Calculated properties

r²SCAN gives Ni5GeP (space group P4/mmm) a N_3d(EF) of Ni in states/(eV·Ni atom) of 0.61, a N_4s(EF) of Ge in states/(eV·Ge atom) of 0.024, a N_4p(EF) of Ge in states/(eV·Ge atom) of 0.46 and a N_3p(EF) of P in states/(eV·P atom) of 0.28. r²SCAN predicts that the sodium calcium hafnium selenide Na2CaHfSe4 (space group #10) has a number of 5d electrons per hafnium atom in filled states of 2.5, a number of 4p electrons per selenium atom in filled states of 5.0 and an occupied Se 4p band centre relative to the VBM of -2.04 eV. r²SCAN predicts that HfRhIrSn intermetallic (space group #216) has a V/N of 17.0 A^3/atom. r²SCAN+rVV10 gives SbSc4Te3 (space group #139) a R(450 nm) of 31 %, a R(550 nm) of 26 %, a R(633 nm) of 26 % and a R(650 nm) of 26 %. r²SCAN gives the scandium gold nitride Sc3AuN (space group #15) a plasma frequency of 2.84 eV, an rms Fermi velocity ⟨v_F²⟩^(1/2) of 2.62 ×10⁵ m/s, a ρλ of 18.5 ×10⁻¹⁶ Ω m², a smallest intraband plasma frequency of 2.70 eV, a largest principal value of ωp of 3.05 eV and a best-axis ρλ of 15.9 ×10⁻¹⁶ Ω m². HSE gives the rubidium protactinium uranium selenide Rb2PaUSe4 (space group #10) a calculated band gap of 0.00 eV. r²SCAN predicts that K2Os3WO12 (space group Cm) has a magnitude of the Os spin magnetic moment with spin-orbit coupling of 0.87 μ_B. r²SCAN predicts that the sodium yttrium molybdenum oxide Na5YMo4O16 (space group #88) has an average net Bader charge per Na atom of 0.90 e, an average net Bader charge per Y atom of 2.34 e, an average net Bader charge per Mo atom of 2.73 e and an average net Bader charge per O atom of -1.11 e. r²SCAN gives Al8O5(BO4)(BO3)3 (space group C2/m) an elastic stiffness constant C44 of 104 GPa, an elastic stiffness constant C55 of 96.1 GPa, an elastic stiffness constant C66 of 102 GPa, an elastic stiffness constant C15 of -7.4 GPa, an elastic stiffness constant C25 of 5.0 GPa and an elastic stiffness constant C35 of -13.2 GPa. r²SCAN gives Th(SeO3)2 (space group P21/c) an enthalpy of formation of -1.97 eV atom⁻¹. HSE gives the copper gallium aluminum sulfide Cu2GaAlS4 (space group #121) a calculated band gap of 2.17 eV. r²SCAN predicts that the yttrium zirconium phosphide Y5ZrP6 (space group #12) (remark: metallic, and in good metals electrons carry most of the heat) has a Pugh's ratio B/G of 1.41, a longitudinal sound velocity of 6.50 km s⁻¹, a transverse wave speed cT of 3.92 km s⁻¹, an average sound velocity of 4.34 km s⁻¹, a T_Debye of 461 K and a κL,min of 1.0 W/m·K. r²SCAN+rVV10 predicts that H2Mg3O12Si4 (space group #2) has an electron effective mass at 14° from the b axis of 0.47 m_e, a me* at 15° from the (100) plane normal of 0.48 m_e and an electron effective mass at 3° from c* of 0.54 m_e. r²SCAN gives Nb7Pt intermetallic (space group #166) a K0 of 194 GPa. r²SCAN gives PdSSe (space group #12) a ⟨V_Bader⟩(Pd) of 18.2 Å3, a ⟨V_Bader⟩(Se) of 23.1 Å3 and a ⟨V_Bader⟩(S) of 20.4 Å3. r²SCAN predicts that BaAu4Al8Si (space group I4/mmm) has a product of resistivity and electron mean free path along the least favourable axis of 67.4 ×10⁻¹⁶ Ω m². r²SCAN predicts that the calcium gallium arsenide CaGa2As2 (space group #194) has a band gap pressure coefficient of 17.6 meV/GPa, a calculated bandgap volume deformation potential αV of -1.09 eV, a calculated logarithmic volume derivative of the minimum direct bandgap of -5.03 eV and a B of 62.1 GPa. r²SCAN gives Ag4Au4Sn intermetallic (space group #139) a N_4d(EF) of Ag in states/(eV·Ag atom) of 0.047, a N_5d(EF) of Au in states/(eV·Au atom) of 0.076, a N_5s(EF) of Sn in states/(eV·Sn atom) of 0.099 and a N_5p(EF) of Sn in states/(eV·Sn atom) of 0.56. r²SCAN predicts that the lithium silver chloride LiAg3Cl6 (space group #65) has an optical absorption per unit volume of a small spherical particle in water between 400 and 700 nm of 16 μm²/μm³ and an optical absorption per unit volume of a small spherical particle in water between 700 and 1350 nm of 17 μm²/μm³. r²SCAN predicts that Li4Au2InAl intermetallic (space group #115) has a number of 3p electrons per aluminum atom in filled states of 2.8 and a barycentre of the filled part of the Al 3p band referenced to the Fermi energy of -2.64 eV. r²SCAN+rVV10 predicts that Sr3Au2Bi2 intermetallic (space group #12) has a K0 of 42 GPa. r²SCAN gives the barium magnesium zinc silicide BaMg2ZnSi (space group #107) an optical absorption per unit volume of a small spherical particle in water between 400 and 700 nm of 17 μm²/μm³ and an optical absorption per unit volume of a small spherical particle in water between 700 and 1350 nm of 5.0 μm²/μm³. r²SCAN gives B3C4Sc4 (space group #65) a product of resistivity and electron mean free path along the least favourable axis of 42.0 ×10⁻¹⁶ Ω m². r²SCAN gives CmTaO4 (space group #13) an average Bader volume of Cm of 16.3 Å3, a ⟨V_Bader⟩(Ta) of 9.6 Å3 and a ⟨V_Bader⟩(O) of 13.2 Å3. r²SCAN gives the lanthanum arsenide LaAs3 (space group #12) a nearest-neighbour As–As distance of 2.50 Å and a NN La–As separation of 3.10 Å. r²SCAN shifted to the HSE06 gap gives BaC8N8Pt2Rb2 (space group #123) an optical absorption edge at 1 μm⁻¹ (direct transitions only) of 2.78 eV, a calculated absorption threshold measured from the band-gap energy of 0.00 eV, an optical absorption edge at 10 μm⁻¹ (direct transitions only) of 2.96 eV, a direct absorption coefficient at 589 nm of 0.00 per μm and an ideal solar cell efficiency for a 0.5 μm thick absorber with direct absorption only of 7.2 %. r²SCAN predicts that Ca2HfNbAs4 (space group P2/m) has a DOS at the Fermi level of 0.38 per eV per atom. r²SCAN gives the potassium sodium copper fluoride K3Na2CuF9 (space group #11) a N_3d(EF) of Cu in states/(eV·Cu atom) of 0.31 and a N_2p(EF) of F in states/(eV·F atom) of 0.68. HSE predicts that C10H12ClCuNO4 (space group P-1) has a largest sphere-integrated Cu moment magnitude of 0.75 μ_B. r²SCAN+rVV10 predicts that As3SiTe4Y8 (space group #166) has a DOS at the Fermi level (SOC included) of 0.34 per eV per atom. r²SCAN gives the zirconium zinc boride Zr2ZnB2 (space group #65) an unscreened Drude plasma frequency ħω_p of 3.70 eV, a smallest principal Drude plasma energy ħω_p of 3.31 eV, a lowest plasmon frequency of 18.58 eV, a solar energy absorption of an opaque layer of 50 %, a T_lum (film thickness 10 nm) of 25 % and an energy width ΔE of the hyperbolic window of 0.00 eV. r²SCAN predicts that YCo3 (space group Cmcm) has a magnetization of 0.83 T and a spin polarization of the density of states at the Fermi level of -36 %. In experiments on YCo3 (R-3m), the saturation moment per atom is 0.3125 μB (polycrystal, 4.2 K, magnetisation isotherms to 10 T).